First-principles data

Boltzmann equation in r²SCAN+U run on Na3NiO3 (space group P-1, no. 2) (remark: without scattering by spins) finished: r2SCAN+U Boltzmann-transport phonon thermal conductivity anisotropy factor (highest/lowest direction) at T = 300 K = 1.25, lattice thermal conductivity along the least conductive direction at 300 K (BTE, r2SCAN+U) = 2.40 W/mK, κ_l,avg at T = 300 K from r²SCAN+U = 2.72 W/mK
r²SCAN run on Li4BiInO6 (space group C2, no. 5) finished: atomic volume = 10 Å3/atom
r²SCAN run on Ti3Co4Cu (space group R-3m, no. 166) finished: largest atomic magnetic moment = 1.19 μ_B, magnetic polarization J = 0.00 T, abs(P(E_F)) = 0.00 %, energy advantage of parallel spin alignment over the best alternative arrangement = -27 meV per magnetic atom
r²SCAN+rVV10 run on Hf4C3 (space group C2/m, no. 12) finished: plasma frequency anisotropy ω_p,mid/ω_p,max along the principal axes = 0.79, fraction of incident solar radiation absorbed by a flat surface = 53 %, light transmittance τ_v of a layer of thickness 10 nm under daylight illumination = 33 %, plasmonic FOM (−Re ε/Im ε) at 633 nm = 0.00, 633 nm reflectivity = 45 %, difference in %R between polarizations (λ = 633 nm) = 2 points
r²SCAN's bands fitted to HSE06's (with spin-orbit coupling) run on BaCuScTe3 (space group Cmcm, no. 63) finished: E_g used (HSE06+SOC) = 0.60 eV
r²SCAN run on CaGe(PO4)2 (space group C2/c, no. 15), (100) facet finished: surface formation energy = 0.9 J m-2
Meep, on r²SCAN run on Sr2CuCoN2 (space group Pmmm, no. 47) finished: dense-line contrast of the mask = 99.4 %, best focus (BF) difference between two pitches on the photomask = 6.4 nm
r²SCAN run on Fe8Ir (space group I4/mmm, no. 139), (210) facet finished: surface formation energy = 2.6 J m-2
r²SCAN+rVV10 run on Cd2GeSiAs4 (space group I-4) finished: largest eigenvalue of κ_lat (r2SCAN, phonon BTE, T = 300 K) = 7.11 W/mK
r²SCAN run on La3Cu3Sb4 (space group I-43d, no. 220) finished: lattice thermal conductivity κ_a at 300 K from r2SCAN BTE calculations = 2.42 W/mK, b-axis lattice thermal conductivity at 300 K from the Boltzmann transport equation with r2SCAN = 2.42 W/mK, c-axis phonon thermal conductivity κ_ph at T = 300 K (Boltzmann transport equation, r²SCAN meta-GGA) = 2.42 W/mK, phonon MFP at 50% of cumulative κ_L at 300 K from the Boltzmann transport equation with r2SCAN = 19.8 nm, r2SCAN BTE 4ph share of heat-carrying phonon scattering at T = 300 K = 7.9 %, largest eigenvalue of κ_lat (r2SCAN, phonon BTE, T = 300 K) = 2.42 W/mK; vs experiment: thermal conductivity 2.5 W/(m K) (300 K, less the electrons' part)
r²SCAN+rVV10 run on Y3As2Te (space group Immm, no. 71) finished: atomic volume = 26 Å3/atom
r²SCAN+rVV10 run on Ru3PdGa4 (space group Pmmm, no. 47) finished: magnetization M = 0.0 μ_B/atom
r²SCAN run on Ho3ScO6 (space group R-3) finished: largest eigenvalue of κ_lat (r2SCAN, phonon BTE, T = 300 K) = 12.96 W/mK
r²SCAN+rVV10 run on RbTl2Sn2 (space group I4/mmm, no. 139), (101) facet finished: surface formation energy = 0.5 J m-2
HSE06, with r²SCAN's spin-orbit correction run on rock-salt NaBr (space group Fm-3m) finished: computed band gap energy E_g of the photodiode material = 5.33 eV
Boltzmann equation in the hybrid HSE06+D3 run on InGeTe3 (space group P-31m, no. 162) (remark: relaxed again to a c axis 8% shorter than its try's) finished: HSE06 Boltzmann-transport lattice thermal conductivity anisotropy (highest/lowest direction) at 300 K = 2.21, ratio of coherences' conductivity κ_C to total lattice thermal conductivity at 300 K (Boltzmann equation, HSE06) = 7.26 %, phonon ⟨Γ/ω⟩ at 300 K (HSE06, BTE) = 3.03 %, lowest directional lattice thermal conductivity at 300 K from the Boltzmann transport equation with HSE06 = 0.90 W/mK, average lattice thermal conductivity at 300 K (HSE06) = 1.64 W/mK; vs experiment: InGeTe3 (R-3): thermal conductivity 0.78 W/(m K) (polycrystal, 295 K, laser flash with Dulong-Petit heat capacity)